MACE-MPA-0 (machine-learned potential) predicts that the Ti-Ir-Rh compound TiIrRh [P2/m] (1 + 1 superlattice) has a GH of 104.9 GPa, an aggregate Young's modulus Y (VRH) of 274.4 GPa, a ν_VRH of 0.307, a longitudinal acoustic velocity (polycrystalline average) of 5.393 km s⁻¹, a S-wave velocity of the polycrystalline material of 2.844 km s⁻¹ and a θD from elastic constants of 387.0 K.
PBEsol gives AgCdZn4NiFe [Pmmm] (1 + 1 superlattice) (remark: doubtful) a total magnetic moment per atom of 0.30 μB/atom.
PBEsol+DMFT gives the Mn-Pd-Al compound MnPdAl2 [P4/mmm] a calculated energy band gap of 0.00 eV.
HSE06 gives the lithium cobalt silicide LiCo2Si [Fm-3m] a ν_VRH of 0.204, a longitudinal acoustic velocity (polycrystalline average) of 7.753 km s⁻¹, a S-wave velocity of the polycrystalline material of 4.730 km s⁻¹ and a θD from elastic constants of 728.2 K.
MACE-MPA-0 (machine-learned potential) predicts that Ga3In3As2Sb4 [C222] (2 + 2 superlattice) has an E_f of 0.02 eV/atom.
r2SCAN gives the Pt-Ag-In-Ga compound Pt4Ag2InGa [P4/mmm] (2 + 2 superlattice) a calculated energy band gap of 0.00 eV.
PET-OMAD-S (machine-learned potential) gives Cu3Sn [I4/mmm] a mean atomic volume of 13.8 Å^3/atom. Experimentally, Cu3Sn (Cmcm) has a volume of 14.27 Å³/atom (293 K, diffraction).
PET-MAD-S 1.6 (machine-learned potential) predicts that MgSr3Se2S2 [P4mm] (4 + 4 superlattice) has an E_f of -2.14 eV/atom.